With r2SCAN+rVV10, we obtain for Al2Se3 (Cc) (+2% biaxial strain in the (001) plane) a V/N of 25.6 Å3/atom. As measured, unstrained Al2Se3 (Cc) has a volume of 24.63 Å³/atom (diffraction).
With PET-MAD-S 1.6+D3(BJ) (machine-learned potential), we obtain for BiAg5Ba2Se6 (C2/m, #12) a V/N of 25.6 Å3/atom.
Calculations on LaRhAl4Si2 (P4/mmm) with r2SCAN yield a V/N of 18.1 Å3/atom.
With r2SCAN, we obtain for C2GeSi7 (R3m) a V/N of 16.2 Å3/atom.
Calculations on InRu3Nb2 (P4/mmm, #123) with HSE06 yield a V/N of 15.8 Å3/atom.
Calculations on ScSb (P63/mmc, #194) with PBEsol yield a V/N of 30.5 Å3/atom. In experiments on ScSb (Fm-3m), the volume is 25.14 Å³/atom (diffraction).
With r2SCAN, we obtain for Mg4Zn4S5Se3 (P3m1) a V/N of 22.3 Å3/atom.
With BEEF-vdW, we obtain for Al2IrRu3Ta2 (P4mm, #99) a V/N of 14.9 Å3/atom.
Calculations on MnSb2 (I4/mcm) with HSE06 yield a V/N of 23.0 Å3/atom.
With PET-OMat-S (machine-learned potential), we obtain for CsSbCl6 (R-3, #148) (-2.4% biaxial strain parallel to (0001)) a V/N of 33.4 Å3/atom.
With r2SCAN+D3(BJ)-ATM, we obtain for SnHf4S6Se4 (P3m1, #156) a V/N of 23.9 Å3/atom.
With LDA, we obtain for TiZrSi (I4/mmm, #139) (+1.2% biaxial strain parallel to (001)) a V/N of 16.9 Å3/atom.
Calculations on Al4InZn3La2 (Amm2, #38) with PBEsol yield a V/N of 20.3 Å3/atom.
With PET-MAD-S 1.6 (machine-learned potential), we obtain for Ba2Bi3 (C2/m) a V/N of 39.2 Å3/atom. Experimentally, Ba2Bi3 (Immm) has a volume of 38.43 Å³/atom (293 K, diffraction).
Calculations on TaNaN2 (I-42d, #122) with r2SCAN yield a V/N of 15.6 Å3/atom.
With r2SCAN, we obtain for Ir4Ti3HfY2 (C222, #21) (under uniaxial strain of +0.8% in the [100] direction) a V/N of 19.9 Å3/atom.
With LDA, we obtain for zircon-type YPO4 a V/N of 11.5 Å3/atom. Experiment gives YPO4 (I41/amd) a volume of 11.87 Å³/atom (diffraction).
Calculations on NaLi2TaSSe3 (Cm) with r2SCAN yield a V/N of 34.1 Å3/atom.
Calculations on Li2H4O2BrI (Pmm2, #25) (under uniaxial strain of +1% in the [001] direction) with SevenNet-0+D3(BJ) (machine-learned potential) yield a V/N of 13.6 Å3/atom.
With PBEsol, we obtain for NbAlO4 (I-4m2, #119) a V/N of 11.4 Å3/atom.
Calculations on Al3NPAs (P3m1) (at 8 GPa) with PBEsol yield a V/N of 16.3 Å3/atom.
With r2SCAN, we obtain for Mg2NH (R-3m, #166) a V/N of 12.9 Å3/atom.
With r2SCAN, we obtain for PdTa4 (I4/mmm, #139) a V/N of 17.4 Å3/atom.
With PET-OMAD-S (machine-learned potential), we obtain for SnIn2S5 (P1, #1) a V/N of 28.9 Å3/atom.
Calculations on Fe3Si (Fm-3m, #225) (under uniaxial strain of -2.4% in the [110] direction) with HSE06 yield a V/N of 12.1 Å3/atom. Measurements on unstrained Fe3Si (Fm-3m) find a volume of 11.34 Å³/atom (diffraction).
With MACE-MPA-0 (machine-learned potential), we obtain for Ga2AgZr (P4/mmm, #123) a V/N of 18.0 Å3/atom.
With MACE-MPA-0 (machine-learned potential), we obtain for Pb5S2Se2Te (R3m, #160) (under uniaxial strain of +1% in the [0001] direction) a V/N of 30.1 Å3/atom.
Calculations on RbLuTe2 (R-3m) with r2SCAN yield a V/N of 36.3 Å3/atom.
With SevenNet-0 (machine-learned potential), we obtain for InSc3Cd2O8 (R-3m, #166) (-2.4% biaxial strain parallel to (0001)) a V/N of 13.3 Å3/atom.
With r2SCAN, we obtain for GaScCs2Te4 (C2, #5) a V/N of 43.6 Å3/atom.
Calculations on Sr4AsBiO (I4mm) with PBEsol yield a V/N of 29.0 Å3/atom.
With HSE06+D3(BJ), we obtain for AlB2N2P (P3m1, #156) a V/N of 10.1 Å3/atom.